Calculated properties

[DFT-PBEsol] ferrite (Fe), (1 1 1) facet, film 9.8 angstroms in thickness: work function = 4.00 eV [experiment: work function = 4.81 eV ((111) face)]